1. Cl1 N1 Zn2 in No. 156, 2D sheet, 4-layer: r2SCAN+D3(BJ) computed bandgap energy 0.0 eV; vs lab value: bulk Cl1 N1 Zn2 (Pna21): band gap 3.21 eV
2. ordered Si0.5Ge0.25Sn0.25(11-20) slab in No. 160, H-terminated 6.2 Å slab: DFT (PBE) ionization potential (IP) 4.8 eV
3. Mo1 S2 Se2 Ti1 in No. 187, Br_S center, sublattice concentration 1/8: MACE-MPA-0 (machine-learned potential) (remark: doubtful: it includes the strain energy of another functional's geometry) substitution energy -0.7 eV
4. Ge1 Ti1 Y1 in No. 129, Y_i⁰ center, 24-atom host supercell: rev-vdW-DF2 N(E) within ~0.4 eV of E_F 0.926 states/eV per atom
5. ordered BeTe0.5Se0.5 in No. 115: PBE+D3(BJ)+SOC V/N 19 A^3/atom
6. In2 N1 P1(11-20) slab in No. 156, 9.5 Å thick layer: DFT (PBEsol) ionization potential (IP) 5.1 eV
7. C1 Hf1 Mo1 N1 in No. 156: SevenNet-l3i5 (machine-learned potential) c44 103.1 GPa, Voigt-Reuss-Hill Poisson ratio ν_VRH 0.326, polycrystalline longitudinal elastic wave velocity v_l 6.346 km/s, transverse elastic wave velocity in the polycrystal 3.224 km/s, Θ_D (elastic) 479.4 K
8. SnSi2Ge3 in Cmc21: DFT (PBE) (remark: doubtful: the gap is so narrow that the bands may be crossed or inverted) computed bandgap energy 0.1 eV
9. eta-MgZn2(10-10) slab, 8.9 Å thick layer: r2SCAN meta-GGA vacuum work function 4.0 eV
10. L10 NiCu in No. 123, Pt_Ni center, 12.5% Pt substitution: DFT-LDA a-axis lattice constant 2.464 Å, length of lattice vector c 3.541 Å, average bond length at the dopant site (12 nearest neighbors) 2.518 Å, atomic volume change ΔΩ/Ω_0 3.441 %
11. CsRbBr2 in P4/mmm: DFT (PBE) V/N 40 A^3/atom
12. Cd1 Mn1 Se1 Te1(11-20) slab in No. 160, 8.7 Å thick layer: DFT (PBE) (remark: not the ground state; doubtful: it includes the strain energy of another functional's geometry) surface energy σ 0.2 J m⁻²
13. NaAlSTe in Pmm2, As substituting for Te, 1 in 8: SevenNet-l3i5 (machine-learned potential) substitution energy 0.4 eV
14. ordered CdSe0.25S0.75 in No. 221: DFT (PBE) (remark: doubtful) N(E) within ~0.4 eV of E_F 0.088 states/eV per atom
15. Sb3Ga3Se6TeS2, sheet: DFT (PBEsol) hole eff. mass (directional harmonic avg.) 0.344 m_0
16. Ca1 Cs1 H3 in No. 166, Y_Ca center, ε_biaxial = -1%, strain plane (111) in the ordered-cell basis, doping level 1/7: DFT-LDA substitution energy 0.8 eV
17. ordered Zr0.5Ti0.5Si(100) slab in No. 31, 5.6 Å thick layer: DFT-LDA (remark: doubtful: it includes the strain energy of another functional's geometry) surface energy σ 2.2 J m⁻²
18. GeSb2Se4 in R3m: rev-vdW-DF2 V/N 26 A^3/atom
19. ordered Mg0.8Cd0.2O in No. 71: DFT-LDA transverse elastic wave velocity in the polycrystal 4.635 km/s, Θ_D (elastic) 713.9 K
20. BC8 Si(001) slab, H-terminated 13.3 Å slab: rev-vdW-DF2 EA 4.2 eV
21. Al1 Ga1 N6 Sc4 in No. 8: DFT (PBEsol) theoretical density 4.770 g/cm3, average nearest-neighbour interatomic distance 2.151 Å, a-axis lattice constant 15.97 Å, cell length b 3.094 Å, length of lattice vector c 5.358 Å, cell angle beta (conventional cell) 108.6 deg
22. Mo5 Ti1(101) slab in No. 123, 12.0 Å thick layer: DFT (PBE) vacuum work function 3.8 eV
23. Mo1 N1 Ta1 in No. 129: DFT (PBEsol) N(E) within ~0.2 eV of E_F 0.253 states/eV per atom
24. ordered W0.5Mo0.5Te2 in No. 187: PBE+D3(BJ) a-axis lattice constant 3.489 Å, length of lattice vector c 13.67 Å